[rev-vdW-DF2] rhombohedral magnesium metastannate (#160): formation energy = -1.96 eV per atom
[PBEsol] trigonal indium oxide (#164): calculated smallest direct gap = 0.691 eV [expt.: In2O3 (cubic, Ia-3): band gap = 2.8 eV]
[LDA] ZrW2 (Fd-3m), +2.4% uniaxial strain along [111]: density of states within about 0.2 eV of the Fermi level = 0.459 states/eV per atom, energy relative to the unstrained cell = 7.634 meV/atom, uniaxial stress, positive in tension = 6.107 GPa
[optB88-vdW] rhombohedral CaCd (#166) (remark: doubtful: it relaxed to a cell whose proportions differ from the given one's by over 8%): volume = 31.8 Å³ per atom
[PBEsol] trigonal Ba3SiS (#156), at 2 GPa: lattice constant a = 4.912 Å, density = 4.710 g/cm³, mean distance to the nearest neighbour = 3.151 Å
[SevenNet-l3i5 (machine-learned potential)] BiRuO3 (R3c): bulk modulus = 138 GPa
[PET-MAD-S 1.6 (machine-learned potential)] tetragonal MoCSi (#107) (remark: without LO-TO splitting): highest zone-center phonon frequency = 573 cm⁻¹
[PBE] wurtzite InSb (P63mc): volume = 36.1 Å³ per atom [expt.: InSb (F-43m): volume = 33.85 Å³/atom (diffraction)]
[r²SCAN+rVV10] rhombohedral Ta2CSi (#166): density of states within about 0.2 eV of the Fermi level = 0.640 states/eV per atom, mean Fermi velocity = 5.280 10⁵ m/s
[PET-OMAD-S+D3(BJ) (machine-learned potential)] trigonal CdSiNSb (#156), at 1 GPa: volume = 19.8 Å³ per atom
[PET-OMat-S (machine-learned potential)] arsenopyrite (iron arsenic sulfide), -1% (100) biaxial strain: volume = 14.3 Å³ per atom [expt.: unstrained FeAsS (P21/c): volume = 14.62 Å³/atom (diffraction)]
[PBEsol] tetragonal LiHg6Cd (#123): density = 12.79 g/cm³, mean distance to the nearest neighbour = 3.081 Å, lattice constant a = 4.407 Å, lattice constant c = 8.843 Å, mean distance from the Hg site to its 12 nearest neighbours = 3.120 Å
[HSE06] GeGaSbTe4, freestanding sheet (remark: doubtful: this k-mesh is coarse for a metal): work function = 4.52 eV
[HSE06@PBE] SnGe3Se4, freestanding sheet, +1.6% equibiaxial in-plane strain: calculated smallest direct gap = 1.682 eV
[r2SCAN] ZrWP2O2 (Cm) (remark: doubtful: it includes the strain energy of another functional's geometry): formation energy = -1.40 eV per atom
[PBE+D3] cubic indium nitride (#216): shear modulus (Hill average) = 51.81 GPa, Young's modulus (Hill average) = 137.0 GPa, energy relative to the wurtzite structure = 9.65 meV/atom, Poisson's ratio (Hill average) = 0.322, Vickers hardness (empirical estimate) = 7.823 GPa, longitudinal speed of sound in a polycrystal = 5.390 km/s [expt.: InN (P63mc): nanoindentation hardness = 8.8 GPa (295 K, nanoindentation on the basal faces)]
[optB88-vdW] L10 PdZn: density of states within about 0.2 eV of the Fermi level = 0.206 states/eV per atom, mean Fermi velocity = 10.78 10⁵ m/s, Drude plasma energy (mean over directions) = 7.390 eV, Drude plasma energy (in the basal plane) = 6.369 eV, Drude plasma energy (along c) = 9.095 eV, resistivity times mean free path, ρλ (mean over directions) = 10.95 10⁻¹⁶ Ω m²
[GLLB-SC] trigonal HfSi7C8 (#156): hole mass (harmonic mean over directions) = 0.832 m_e
[SevenNet-0+D3(BJ) (machine-learned potential)] ilmenite-type lithium niobate (#148): lowest optical phonon at the zone centre (negative if imaginary) = 154.1 cm⁻¹
[PW91] L10 FeNi: formation energy = -0.09 eV per atom
[r2SCAN] triclinic Sc2InGaO6 (#1), P1 chemical order, 57% hetero-pairs (remark: doubtful: it includes the strain energy of another functional's geometry): energy relative to the Cm order with 29% unlike pairs = -10.61 meV/atom
[PET-OMat-S+D3(BJ) (machine-learned potential)] InBAlN3 (P21) (remark: without LO-TO splitting): highest zone-center phonon frequency = 898 cm⁻¹
[MACE-MPA-0 (machine-learned potential)] tetragonal Pt6ZnIn (#123): lowest optical phonon at the zone centre (negative if imaginary) = 57.24 cm⁻¹
[HSE06@PBE] tetragonal strontium lanthanum gallate (#107), +1% (110) biaxial strain: calculated band gap = 5.24 eV
[r2SCAN] Sc2InGaN4 (Pmmm) (remark: without LO-TO splitting): highest zone-center phonon frequency = 636 cm⁻¹
[LDA] tetragonal Cs3TaO8 (#121), under biaxial strain of +3% in the (110) plane, other dimensions fixed (remark: doubtful): hole mass (harmonic mean over directions) = 4.067 m_e
[WC] BaSrTi2O6 (Fm-3m): formation energy = -3.21 eV per atom
[PET-MAD-S 1.6 (machine-learned potential)] monoclinic NbTaGa6 (#12): bulk modulus = 113 GPa
[PET-OMat-S (machine-learned potential)] MgAg2 (Immm) (remark: doubtful): formation energy = -0.19 eV per atom
[PBEsol] cubic TiNi2Al (#225): elastic constant C44 = 105.3 GPa, Poisson's ratio (Hill average) = 0.324, longitudinal speed of sound in a polycrystal = 6.535 km/s, transverse speed of sound in a polycrystal = 3.334 km/s, elastic Debye temperature = 481.1 K [expt.: Debye temperature = 411 K (calorimetric, low-temperature specific heat)]
[PET-OMat-S (machine-learned potential)] Al2AsSb (P-4m2): lowest optical phonon at the zone centre (negative if imaginary) = 77.60 cm⁻¹
[PBEsol] tetragonal Ga3Ge2 (#127): density of states within about 0.2 eV of the Fermi level = 0.477 states/eV per atom